FrAgS (Cmcm), (010) surface, 13.7 Å film
functional: HSE12
valence band maximum below the vacuum level: 4.31 eV

Ta2Mo3 (P4/mmm)
functional: GGA-PBEsol
calculated energy band gap: 0.00 eV

MgCoZn12 (C2/m), neutral Zn vacancy (site 2 of 4), 28-atom cell
functional: GGA-PBEsol
density of states within about 0.4 eV of the Fermi energy: 0.312 states/eV per atom

Na4AgCl5 (C2/m), Te at the Cl position (site 2 of 3), 1/15 substitution
functional: DD-PBE0
calculated E_LUMO − E_HOMO: 2.763 eV
cell spin magnetic moment: 1 Bohr magnetons
maximum local spin moment: 0.579 Bohr magnetons

RhNiCu2 (C2/m), (010) surface, 7.7 Å film
functional: GGA-PBEsol
mean NN distance: 2.446 Å
film thickness measured between the outermost atomic centers: 6.283 Å
shortest nearest-neighbor distance: 2.386 Å

zinc aluminum selenide (P-42m), neutral Al vacancy, calculated in a cell of 56 atoms
functional: HSE
calculated E_LUMO − E_HOMO: 1.448 eV
cell spin magnetic moment: 1 Bohr magnetons
maximum local spin moment: 0.294 Bohr magnetons

MgHgTe2 (Pmn2_1), (100) surface, 11.5 Å thin film
functional: SCAN+rVV10
valence band maximum below the vacuum level: 5.48 eV

Cs5AuBr4 (I4/mmm), (001) surface, 18.0 Å film
functional: r²SCAN
valence band maximum below the vacuum level: 4.84 eV

magnesium tin nitride (Pna2_1), Nb at the Sn position, 1/8 substitution
functional: r²SCAN
calculated widest band gap in the vicinity of the Fermi level: 1.871 eV
calculated E_LUMO − E_HOMO: 0.000 eV
experiment: undoped MgSnN2 (alloy, Fm-3m): band gap 2.3 eV

tin ditelluride (P-3m1), (0001) surface, 5.7 Å thin film
functional: HISS
remark: doubtful: it includes the strain energy of another functional's geometry
surface energy σ: 0.00 J/m2

TiWN2 (P3m1), (11-20) surface, 6.1 Å thin film
functional: optB88-vdW
E_vac − EF: 3.94 eV

PtAg3 (Pm-3m), Cd at the Ag position, 1/24 substitution
functional: r²SCAN
a-axis length: 4.056 Å
avg. dopant–NN distance (12 neighbors): 2.876 Å
relative variation of the volume per atom: 0.313 %

Hf3NbTi2C6 (C2/m), neutral Hf-on-Ti antisite, calculated in a cell of 24 atoms
functional: r²SCAN
density of states within about 0.4 eV of the Fermi energy: 0.177 states/eV per atom

diamond (carbon), substitutional Ga impurity, 1/54 substitution
functional: WC
remark: doubtful: it includes the strain energy of another functional's geometry
substitution energy: 9.12 eV

Mg6GaO8 (Fm-3m), neutral O vacancy (5-fold site), 30-site supercell, all Δμ = 0 relative to the elemental phases
functional: HSE
remark: doubtful: it includes the strain energy of another functional's geometry
defect formation enthalpy ΔHf: -1.06 eV

W5Ag3 (Immm), (100) surface, 5.0 Å thin film
functional: HSE
remark: doubtful: it includes the strain energy of another functional's geometry
surface energy σ: 2.33 J/m2